Simulation summary

When ZnPtSc [P-62m, hexagonal] is calculated with PET-MAD-S 1.6 (machine-learned potential), the C44 is 48.30 GPa, the isotropic Poisson ratio (VRH) is 0.384, the aggregate compressional wave velocity VP is 4.012 km s⁻¹, the polycrystalline transverse sound velocity is 1.739 km s⁻¹ and the Debye temperature derived from elastic moduli is 226.7 K.

When AlNiCuHf [F-43m, cubic] (in the HfPdNiAl lattice) is calculated with TPSS, the electronic density of states near the Fermi level (within about 0.2 eV) is 0.462 states/eV per atom, the Fermi velocity averaged over the Fermi surface is 4.108 10⁵ m/s and the highest spin magnetic moment among all atomic sites is 0.000 μ_B.

When Zr6MoTi2N3 [C2/m, monoclinic] is calculated with PBEsol (remark: without LO-TO splitting), the highest-frequency Γ mode without LO–TO splitting is 705 cm⁻¹.

We ran r²SCAN on CuBaAs [P-6m2, hexagonal] and found that its density is 6.101 g cm⁻³, its ⟨dNN⟩ is 2.797 Å, its length of lattice vector a is 4.315 Å, its lattice parameter c is 4.656 Å and its mean bond length between the As site and its 3 nearest neighbours is 2.491 Å.

We ran HSE06 on BaAsF [Cmcm] (+2% biaxial strain in the (001) plane) and found that its theoretical E_gap is 0.00 eV.

We ran r²SCAN on ordered Ta0.25Nb0.75Mo [Pmmm, orthorhombic] (uniaxial [010] strain of +1.6%) and found that its distance from Mo to its farthest first-shell neighbor is 2.814 Å and its average strain perpendicular to the loading direction is -0.550 %.

We ran r2SCAN+D3(BJ)-ATM+SOC on SnPt3Sr2 [R-3m, rhombohedral] and found that its ΔEf is -0.87 eV per atom.

When Al4NP2As [Pm] is calculated with r²SCAN, the atomic volume is 18.0 Å³ per atom.

We ran PBEsol on Mo2HfTaP4 [Amm2, orthorhombic] and found that its atomic volume is 15.2 Å³ per atom.

When PdCo2Si2 [P4/mbm, tetragonal] is calculated with r2SCAN+rVV10, the atomic volume is 11.4 Å³ per atom.

When B3N2P [C222, orthorhombic] is calculated with r²SCAN (remark: without LO-TO splitting), the highest-frequency Γ mode without LO–TO splitting is 1121 cm⁻¹.

We ran PET-OMat-S (machine-learned potential) on Al4PNSb2 [Amm2, orthorhombic] and found that its bulk elastic modulus is 67 GPa.

When InPtTiLi [F-43m, cubic] is calculated with mBJ, the hole effective mass (harmonic mean over directions) is 1.143 mₑ.

When Y2FeZnC [P4/mmm] is calculated with HSE06, the electronic density of states near the Fermi level (within about 0.2 eV) is 0.314 states/eV per atom, the Voigt–Reuss–Hill shear modulus is 70.43 GPa, the modulus of elasticity (Hill average) is 175.3 GPa, the C11 is 247.1 GPa, the C12 is 22.84 GPa and the C13 is 36.48 GPa.

We ran PBEsol on Ag2Al2SeS3 [C2] and found that its mean clamped-ion dielectric constant is 6.443 and its isotropically averaged refractive index n(λ → ∞) is 2.538.

We ran PBEsol on InRhIrHf [I-4m2, tetragonal] and found that its ΔEf is -0.73 eV per atom.

We ran r²SCAN on Ru2Nb3HfN6 [P3m1, trigonal] and found that its density is 9.440 g cm⁻³, its ⟨dNN⟩ is 2.116 Å, its length of lattice vector a is 3.040 Å, its lattice parameter c is 16.34 Å and its mean bond length between the Ru site and its 6 nearest neighbours is 2.259 Å.

When SnS2 [R-3m, rhombohedral] (uniaxial [1-100] strain of +4.5%) is calculated with r2SCAN+D3(BJ), the atomic volume is 23.5 Å³ per atom.

We ran r²SCAN on wurtzite InSb [P63mc] and found that its lowest zone-centre optic mode frequency (negative when imaginary) is 31.40 cm⁻¹.

We ran r2SCAN+D3(BJ) on SbClBr2 [P1] and found that its ΔEf is -0.93 eV per atom.

We ran WC on GaInO3 II and found that its theoretical direct gap Eg,dir is 1.784 eV. Experiment gives GaInO3 (β-Ga2O3 type, C2/m) a band gap of 3.3 eV (approximate).

When Ge4S3SeTe4 [P3m1, trigonal] is calculated with LDA, the theoretical E_gap is 0.00 eV.

We ran PBEsol on Ag2AlGaS4 [I-4] and found that its atomic volume is 20.8 Å³ per atom.

We ran r²SCAN on TiSiO4 [F-43m, cubic] (+3% biaxial strain parallel to (001), zero out-of-plane strain) and found that its theoretical E_gap is 4.14 eV.

We ran r2SCAN+rVV10 on TiSnS4 [I-4] and found that its hole effective mass (harmonic mean over directions) is 0.928 mₑ.

We ran optB88-vdW on rocksalt InSe [Fm-3m, cubic] and found that its theoretical E_gap is 0.00 eV. Measurements on InSe (γ, R3m) find a band gap of 1.29 eV.

We ran r²SCAN on Sr2SbBr [R-3m, rhombohedral] and found that its hole effective mass (harmonic mean over directions) is 0.546 mₑ.

We ran r²SCAN on ordered In0.6Al0.4P [I-4m2, tetragonal] (+1% equibiaxial strain in (001)) and found that its strain-induced change in total energy is 1.578 meV/atom and its mean biaxial stress (tension positive) is 1.063 GPa.

We ran PBEsol+DMFT on A15 V3Si and found that its theoretical E_gap is 0.00 eV. As measured, V3Si (Pm-3n) has a band gap of 0 eV (a metal, no gap).

We ran LDA on PbSn4Se5 [I4/m, tetragonal] (P = 8 GPa) and found that its lowest zone-centre optic mode frequency (negative when imaginary) is 47.76 cm⁻¹.

When BiInS3 [Pnma, orthorhombic] is calculated with MACE-MPA-0 (machine-learned potential), the Debye temperature derived from elastic moduli is 175.2 K.

We ran r²SCAN on HgCu2SiSe4 [I-42m, tetragonal] (-1.5% equibiaxial strain in (001)) (remark: without LO-TO splitting) and found that its highest-frequency Γ mode without LO–TO splitting is 412 cm⁻¹.